{"formula": "Cu4Zn2Si2Se5S3", "sg": "P1", "xc": "GW (G0W0 from HSE06)", "calculated direct band gap [eV]": 2.181}
{"formula": "ZnAlAsO", "sg": "Pca2_1, #29", "xc": "LDA+U", "calculated direct band gap [eV]": 0.666}
{"formula": "Zr3GeO8", "sg": "C2/m, #12", "xc": "DD-r²SCANH", "calculated direct band gap [eV]": 4.691}
{"formula": "GaAlBP3", "sg": "P3m1, #156", "case": "+1.5% equibiaxial strain in (0001), other strain components zero", "xc": "HSE06", "calculated direct band gap [eV]": 1.792}
{"formula": "Heusler TiRu2Sn", "sg": "Fm-3m, #225", "xc": "HSEsol", "calculated direct band gap [eV]": 0.701}
{"formula": "Na2CuAsS4", "sg": "I-42m, #121", "case": "in the unit cell of Na2CuSbS4", "xc": "HSEsol", "calculated direct band gap [eV]": 1.951}
{"formula": "KCdSbCl6", "sg": "P312", "case": "-1% biaxial strain in the (0001) plane", "xc": "SCAN", "calculated direct band gap [eV]": 3.732}
{"formula": "cubic perovskite lithium barium fluoride", "xc": "HSE06", "calculated direct band gap [eV]": 8.786, "experiment": "band gap = 9.8 eV"}
{"formula": "silver zinc iodide (AgZn2I5)", "sg": "P1, #1", "case": "pressurized to 4.5 GPa", "xc": "r²SCAN", "calculated direct band gap [eV]": 2.709}
{"formula": "ordered Al0.5Ga0.5N", "sg": "Pmn2_1, #31", "xc": "GGA-PBEsol", "calculated direct band gap [eV]": 2.895}
{"formula": "InAl2BN4", "sg": "P-42m, #111", "case": "(001) in-plane biaxial strain of +2%", "xc": "PBEsol+D3(BJ)", "calculated direct band gap [eV]": 1.924}
{"formula": "Sn3S4Se2", "sg": "C2/m", "case": "-3% uniaxial strain along [010]", "xc": "HSE12", "calculated direct band gap [eV]": 2.057}
{"formula": "ordered GeS0.25Se0.25Te0.5", "sg": "R3m, #160", "xc": "TASK", "calculated direct band gap [eV]": 0.962}
{"formula": "ordered Mg0.6Zn0.4O", "sg": "I4/mmm, #139", "xc": "HSE06", "calculated direct band gap [eV]": 4.883}
{"formula": "Zn5SSe4", "sg": "R3m", "case": "-2.4% biaxial strain in the (11-20) plane", "xc": "GW (G0W0 from PBEsol)", "calculated direct band gap [eV]": 2.456, "experiment": "ZnS0.2Se0.8 (P63mc): band gap = 2.84 eV (nanostructure, UV-vis absorption edge)"}
{"formula": "cesium mercury lead selenide (Cs2HgPbSe4)", "sg": "I-4, #82", "xc": "HSE06", "calculated direct band gap [eV]": 1.160}